| Formula | Symmetry | Case | experimental value | Theory | Remark | V/N [Å³/atom] |
|---|---|---|---|---|---|---|
| Ti2Hf2CN3 | Cmmm | - | - | GGA-PBEsol | - | 10.7 |
| CuSr2LiO4 | P4/mmm | - | - | r²SCAN | - | 13.2 |
| Au5Sn | R32 | - | volume = 17.88 Å³/atom (diffraction) | AM05 | - | 17.8 |
| NbTaTi2Ge2 | P-4m2 | - | - | optB86b-vdW | - | 17.1 |
| ZrHfCGe | P-6m2 | - | - | r²SCAN+SOC | - | 16.2 |
| Ir7Sn | Fm-3m | - | - | HSE06 | - | 14.6 |
| Pd5Ge7 | I4mm | - | - | HSE06 | - | 17.3 |
| V3Cu2 | I4/mmm | at 3 GPa | - | AM05 | - | 12.2 |
| NbWS4 | P2/m | - | - | HSE06+D3(BJ) | - | 17.0 |
| nickel monophosphide | Cmcm | - | NiP (Pbca): volume = 12.72 Å³/atom (diffraction) | OFR2 | - | 12.1 |
| V3MoSi2 | Cmmm | - | - | GGA-PBEsol | - | 13.1 |
| LiAu | P2_13 | - | - | GGA-PBEsol | - | 14.9 |
| CaLaZnTaO6 | Cm | - | - | GGA-PBEsol | - | 12.3 |
| YCo2B2 | I4/mmm | - | volume = 11.84 Å³/atom (diffraction) | r²SCAN+rVV10 | - | 11.6 |
| Ga3Sc2La | P4/mmm | +1.6% (001) biaxial strain | - | GGA-PBEsol | - | 20.7 |
| GaInPSb | Pmn2_1 | - | - | GGA-PBEsol | - | 26.5 |
| La2AsTe | R-3m | +1% (11-20) biaxial strain | - | r²SCAN+SOC | - | 32.3 |
| Ga4InAs5 | R3m | - | - | GFN1-xTB (tight binding) | - | 24.2 |
| InPt2Mg | Pmm2 | - | - | HISS | - | 16.5 |
| HfPt3S8 | P-3m1 | - | - | MACE-MPA-0+D3(BJ) (machine-learned potential) | - | 19.0 |
| GaCuPdIr | F-43m | - | - | rSCAN | - | 13.5 |
| ScK3Cl6 | R-3 | ε_[0001] = +1.6%, uniaxial | - | HSE12 | - | 31.3 |
| YTaGe | P4/nmm | - | - | HISS+SOC | - | 21.0 |
| MoFeCoPb | F-43m | - | - | GGA-PBEsol | - | 14.3 |
| SnIrZrLi | F-43m | - | - | GGA-PBEsol | - | 16.5 |
| Pb5ZnS6 | P-3m1 | - | - | SevenNet-l3i5 (machine-learned potential) | - | 25.2 |
| chalcopyrite copper indium disulfide | - | - | volume = 21.04 Å³/atom (diffraction) | LDA | - | 20.1 |
| Nb3K2RbO9 | P3m1 | - | - | GGA-PBEsol | - | 13.0 |
| Rh4TiZrHf6 | I4mm | - | - | optB88-vdW | - | 18.3 |
| Ti2Mg2SrO7 | Imm2 | ε_[100] = -1%, uniaxial | - | rigid-ion Morse (force field) | doubtful | 11.2 |
| B1 yttrium monoselenide | - | - | volume = 23.76 Å³/atom (diffraction) | HSE06 | - | 23.6 |
| Sn2Rh | Fm-3m | -2% (001) biaxial strain | unstrained Sn2Rh (I4/mcm): volume = 19.37 Å³/atom (diffraction) | HISS | - | 20.4 |